When wurtzite SiGe [P63mc] (-1.2% uniaxial strain along [11-20]) is calculated with GFN1-xTB (tight binding), the volume is 23.0 Å³/atom.
When SnSiGe2 [P3m1] is calculated with PET-MAD-S 1.6 (machine-learned potential), the volume is 25.1 Å³/atom.
When Y3GeN3O2 [Fmm2] (biaxially strained by +1.5% in the (001) plane) is calculated with CHGNet 0.3.0 (machine-learned potential), the volume is 13.3 Å³/atom.
When NiSe [P4/nmm] is calculated with rev-vdW-DF2, the volume is 17.3 Å³/atom. In experiments on NiSe (P63/mmc), the volume is 15.55 Å³/atom (diffraction).
When orthorhombic NiGe [Pnma] is calculated with PET-OMat-S (machine-learned potential), the volume is 13.6 Å³/atom. Measurements on it find a volume of 13.40 Å³/atom (diffraction).
We ran DFT (PBE) on PbSi2N4 [I-42d] and found that its volume is 12.0 Å³/atom.
We ran PET-MAD-S 1.6 (machine-learned potential) on Ge2SSe [Pmm2] and found that its volume is 22.0 Å³/atom.
We ran r2SCAN meta-GGA on HfNbCN [P2/m] and found that its volume is 11.5 Å³/atom.
When Fe3Si [Fm-3m] (at 20 GPa) is calculated with PET-OMat-S (machine-learned potential), the volume is 10.0 Å³/atom. Experimentally, Fe3Si (Fm-3m) at ambient pressure has a volume of 11.24 Å³/atom (diffraction).
When In2GaAlP4 [I-4] is calculated with PET-OMat-S (machine-learned potential), the volume is 23.4 Å³/atom.
We ran PBE+U on NaCaFeF6 [P-31c] and found that its volume is 14.1 Å³/atom.
We ran DFT (PBEsol) on ScAlN2 [P3m1] (uniaxially strained by -2.4% along [11-20]) and found that its volume is 12.2 Å³/atom.
We ran MACE-MPA-0 (machine-learned potential) on K2NiF4-type K2MgF4 and found that its volume is 15.7 Å³/atom.
When SnS [P4/nmm] is calculated with rev-vdW-DF2, the volume is 25.1 Å³/atom. Experimentally, SnS (Pnma) has a volume of 24.54 Å³/atom (diffraction).
When hR3-CaSi2 (biaxially strained by +2.4% in the (0001) plane) is calculated with r2SCAN meta-GGA, the volume is 23.3 Å³/atom. When unstrained CaSi2 (P-3m1) is measured, the volume is 22.25 Å³/atom (diffraction).
When NbC [P63mc] is calculated with r2SCAN meta-GGA, the volume is 14.0 Å³/atom. In the lab, NbC (Fm-3m) shows a volume of 11.16 Å³/atom (diffraction).
We ran DFT (PBEsol) on NbAs [P63/mmc] and found that its volume is 17.1 Å³/atom. In the lab, NbAs (I41md) shows a volume of 17.39 Å³/atom (diffraction).
We ran PBEsol+D3 on cubic perovskite PbGeO3 and found that its volume is 11.3 Å³/atom. When PbGeO3 (R-3) is measured, the volume is 17.08 Å³/atom (293 K, diffraction).
We ran r2SCAN meta-GGA on rocksalt ZnS and found that its volume is 16.2 Å³/atom. In the lab, ZnS (16-layer polytype, P63mc) shows a volume of 19.78 Å³/atom (diffraction).
We ran DFT (PBE) on CeAsO [P4/nmm] and found that its volume is 17.5 Å³/atom.
We ran DFT (PBE) on ZrSe2 [P42/nmc] and found that its volume is 24.2 Å³/atom.
We ran r2SCAN meta-GGA on Al2PAs [P3m1] (biaxially strained by -0.75% in the (0001) plane) and found that its volume is 21.4 Å³/atom.
When TiSnS4 [Imma] is calculated with SevenNet-l3i5 (machine-learned potential), the volume is 22.6 Å³/atom.
When MgZnCu [Imma] (uniaxially strained by +2.4% along [100]) is calculated with DFT (PBE), the volume is 15.6 Å³/atom.
We ran MACE-MPA-0 (machine-learned potential) on ScGaSi2O7 [C2] and found that its volume is 11.2 Å³/atom.
When Tl4PbI6 [Pbam] is calculated with DFT (PBEsol), the volume is 37.7 Å³/atom. In the lab, it shows a volume of 39.36 Å³/atom (diffraction).
We ran DFT (PBE) on CdO [Fm-3m] and found that its volume is 13.7 Å³/atom. Experimentally, CdO (Fm-3m) has a volume of 12.95 Å³/atom (diffraction).
We ran r2SCAN meta-GGA on macedonite (PbTiO3) and found that its volume is 13.2 Å³/atom. Measurements on it find a volume of 12.67 Å³/atom (158 K, diffraction).
We ran SevenNet-l3i5 (machine-learned potential) on LiZrNbCo [Pmm2] (remark: doubtful: it relaxed to a cell whose proportions differ from the given one's by over 8%) and found that its volume is 16.7 Å³/atom.
When PdNiSi2 [Pmn21] (uniaxially strained by -1.2% along [010]) is calculated with PET-MAD-S 1.6 (machine-learned potential), the volume is 13.4 Å³/atom.
We ran vdW-DF-cx on CrBC [R-3m] and found that its volume is 7.7 Å³/atom.
We ran EAM (force field) on Fe3Ni2 [P4/mmm] (biaxially strained by +1.2% in the (001) plane) (remark: doubtful: it relaxed to a cell whose proportions differ from the given one's by over 8%) and found that its volume is 10.6 Å³/atom.